Calculations on Rh$_5$Ag (Cmmm) with r²SCAN+rVV10 yield a cell volume per atom of 14.1 A^3/atom. With DFT-r2SCAN, we obtain for LuNiPb (P6$_3$mc) a formation enthalpy of -0.42 eV/atom. Calculations on NaFeAlH$_6$ (P312) (+1.5% biaxial strain parallel to (0001)) with DFT-PBEsol yield a CBM effective mass of 1.06 m0. With DFT-r2SCAN, we obtain for Ga2Al4P3Sb3 (P-4m2) (-3.6% biaxial strain in the (001) plane) (remark: doubtful) a hole eff. mass (directional harmonic avg.) of 0.219 m0. Calculations on Ba$_2$MnZnO$_2$SeS (P3m1) (non-spin-polarized) with DFT-PBEsol yield a cell volume per atom of 20.4 A^3/atom. With SOGGA11, we obtain for paramontroseite vanadium dioxide (-1.6% biaxial strain parallel to (010)) a mean density of states in a window of roughly ±0.4 eV centred on E$_F$ of 0.582 states/eV per atom, a spin polarization P close to the Fermi level of 77.43 % and a largest atomic spin magnetic moment of 0.979 μB. Calculations on PdAgZnAl (F-43m) with DFT-HSE06 (remark: without LO-TO splitting) yield an ω$_{max}$(Γ) of 231 1/cm. With WC, we obtain for molybdenum trichloride (Pm-3m) (remark: doubtful: a missing or small moment may come from starting with too little spin, or none) a mean density of states in a window of roughly ±0.2 eV centred on E$_F$ of 1.177 states/eV per atom and an average v$_F$ of 3.920 10⁵ m/s. With MACE-MPA-0 (machine-learned potential), we obtain for TaNb$_2$Co$_8$Al (R3m) (ε_[0001] = +0.5%, uniaxial) an E$_{strained}$ − E$_{unstrained}$ of 0.196 meV/atom and a longitudinal stress in uniaxial tension (+) or compression (−) of 1.001 GPa. Calculations on Na$_3$Mn$_2$BiO$_6$ (C2) (+0.75% biaxial strain parallel to (001)) with MACE-MPA-0 (machine-learned potential) yield a cell volume per atom of 13.1 A^3/atom. With DFT-HSE06, we obtain for NiCo$_2$HfO$_6$ (R3) a CBM effective mass of 1.36 m0. With DFT-r2SCAN, we obtain for gallium antimonide (P4$_2$/mnm) a cell volume per atom of 30.5 A^3/atom. Calculations on C28H20N2O2S2 (P21/c) (at 2 GPa) with r²SCAN+D3(BJ) yield a cell volume per atom of 8.8 A^3/atom. Experimentally, C28H20N2O2S2 (P21/c) at ambient pressure has a volume of 10.08 Å³/atom (123 K, diffraction). With rev-vdW-DF2, we obtain for TiNb$_3$S$_8$ (P-3m1) (-3% biaxial strain parallel to (0001)) a mean density of states in a window of roughly ±0.4 eV centred on E$_F$ of 0.447 states/eV per atom, an E$_{strained}$ − E$_{unstrained}$ of 23.14 meV/atom and an average in-plane stress (σ$_{xx}$ + σ$_{yy}$)/2 (tensile > 0) of -6.487 GPa. With SevenNet-l3i5 (machine-learned potential), we obtain for MnFeCo$_3$Ni$_3$ (Cccm) a formation enthalpy of -0.04 eV/atom. With r²SCAN+D3(BJ), we obtain for BiSbS$_3$ (C2/m) a formation enthalpy of -0.38 eV/atom.